First-principles data

Calculations on Cd2SSe [Cm, no. 8] (ordered, space group Cm, 50% unlike pairs) with PBE yield a crystallographic density D_x of 4.994 g/cc, a nearest-neighbor distance averaged over all atoms of 2.600 Å, an a-axis lattice constant of 15.85 Å, a unit cell dimension b of 4.293 Å, a c of 10.21 Å and a lattice angle β of the conventional cell of 105.3 °.
Calculations on rock-salt HfN [Fm-3m] (-1.5% biaxial strain in the (001) plane) with PBEsol yield a crystallographic density D_x of 14.48 g/cc, a nearest-neighbor distance averaged over all atoms of 2.211 Å, a distance from nitrogen to the closest atom in its first coordination shell of 2.211 Å, a d_max from N to its first coordination shell of 2.256 Å and a strain along the (001) plane normal of 0.503 %. Experiment gives unstrained HfN (NaCl type, Fm-3m) a density of 13.6 g/cm³.
Calculations on HfAl2BaO6 [R32, no. 155] (pressure: 12 GPa) with PBEsol yield a conduction-band effective mass of 0.56 m_0.
Calculations on Hg2Pr [P6/mmm, no. 191] ([1-100], [0001] shear strain component = +2.4%) with SCAN (remark: not the ground state; doubtful: it relaxed to a cell whose proportions differ from the given one's by over 8%) yield a magnetic moment per atom of 0.86 μB per atom.
Calculations on Sn8AuCu [C222, no. 21] with PBEsol (remark: doubtful: it includes the strain energy of another functional's geometry) yield an E_f of -0.07 eV/atom.
Calculations on TaBiBa2O6 [P4/mmm, no. 123] (pressure: 4 GPa) with LDA yield a N(E) within ~0.2 eV of E_F of 0.104 states/eV per atom.
Calculations on hexagonal close-packed platinum with PBEsol yield an atomic volume of 15.1 Å3/atom. Measurements on Pt (Fm-3m) find a volume of 15.09 Å³/atom (diffraction).
With HSE06@PBE, we obtain for MgSiO3 [C2/m] (+2.25% uniaxial strain along [010]) a calculated bandgap energy of 6.06 eV. When unstrained MgSiO3 (enstatite, Pbca) is measured, the band gap is 8.8 eV (300 K, normal-incidence specular reflectance).
With PBE, we obtain for GeSn2 [I-4m2] (remark: doubtful) a N(E) within ~0.2 eV of E_F of 0.093 states/eV per atom.
Calculations on a two-dimensional crystal of vanadium(IV) sulfide (+3% in-plane uniaxial strain perpendicular to the shortest lattice vector) with LDA yield a N(E) within ~0.2 eV of E_F of 0.776 states/eV per atom and a uniaxial stress (tension positive) of 2.871 N/m.
Calculations on LiBiHfTiO6 [F-43m] (at 6 GPa) with LDA yield a calculated bandgap energy of 1.32 eV.
Calculations on 4H-Ge [P63/mmc] with vdW-DF-cx yield an incompressibility of 64 GPa. Experiment gives Ge (phase not stated) a bulk modulus of 77 GPa (powder, from equation-of-state fit, energy-dispersive X-ray diffraction).